First-principles data

GGA-PBEsol run on Ga (Cmcm), at 6 gigapascals (remark: without LO-TO splitting) finished: highest zone-center phonon frequency = 226 cm-1; vs measured: Ga (Cmce) at ambient pressure: highest zone-centre phonon = 246 cm⁻¹ (Raman scattering)